1. HfWV2Si4 (Pmm2, no. 25): GGA-PBEsol density 8.314 g/cc, ⟨dNN⟩ 2.536 Å, lattice parameter a 3.075 Å, b lattice parameter 7.833 Å, c 4.780 Å, average V-site bond length (12 nearest neighbors) 2.734 Å
2. Ru2CoAl3 (Cmmm): SevenNet-0 (machine-learned potential) average volume per atom 13.1 Å3/atom
3. titanium ditelluride (P63/mmc, no. 194): r2SCAN+D3(BJ) average volume per atom 27.8 Å3/atom [observed: TiTe2 (P-3m1): volume 26.76 Å³/atom (diffraction)]
4. CsRbHg4As2 (Pmm2, no. 25): MACE-MPA-0 (machine-learned potential) average volume per atom 35.4 Å3/atom
5. AuBi (P63/mmc, no. 194): GGA-PBEsol average volume per atom 25.0 Å3/atom
6. C7H6N2 (P21, no. 4), pressurized to 2 GPa: SCAN+rVV10 hole conductivity effective mass (directional harmonic mean) 4.914 m0
7. CoIr2Pd3 (R32, no. 155), fixed CoNi2Pd3 cell: PBEsol+DMFT largest persistent d-electron local moment in the paramagnet 0.919 μ_B, largest instantaneous d-shell moment m_inst 1.652 μ_B, quasiparticle mass enhancement factor m*/mb 1.616
8. IrTi4Al5 (P4/mmm): r2SCAN+SOC average volume per atom 15.7 Å3/atom